Computed values

Task: estimate the r²SCAN result for tetragonal holmium digermanate.
Answer: shear modulus 65 GPa and Young's modulus 170 GPa

Task: estimate the r²SCAN result for HfZn3 (P63/mmc).
Answer: formation energy -0.23 eV per atom

Q: What does r2SCAN+rVV10 give for CaCu6Ge2 (P4/mmm)?
A: The volume is 14.5 Å³ per atom.

Q: What does r²SCAN give for Mg2Hg (Pnma)?
A: The volume is 20.8 Å³ per atom.
Experimentally, it has a volume of 21.05 Å³/atom (diffraction).